PBE+U predicts that tetragonal yttrium orthovanadate (I41/amd) has a formation energy per atom of -3.19 eV per atom. vdW-DF2 gives zinc-blende CuCl (F-43m) a formation energy per atom of -0.66 eV per atom. Experimentally, CuCl (F-43m) has a formation enthalpy of -134.7 kJ/mol (zincblende, 298 K). LAK predicts that orthorhombic LuCoC2 (Amm2) (remark: in its own antiferromagnetic order) has a net magnetic moment μ of 0.00 Bohr magnetons per atom. r²SCAN+D4 predicts that orthorhombic cobalt monophosphide (Pnma) has a volume per atom of 11.2 Å³/atom. In the lab, it shows a volume of 11.66 Å³/atom (diffraction).